K2Na3P3O10 (C2/c): calculated and measured properties

Volume
- calculated, r2SCAN meta-GGA: 14.09 Å³/atom
- measured: 14.35 Å³/atom (296 K, diffraction)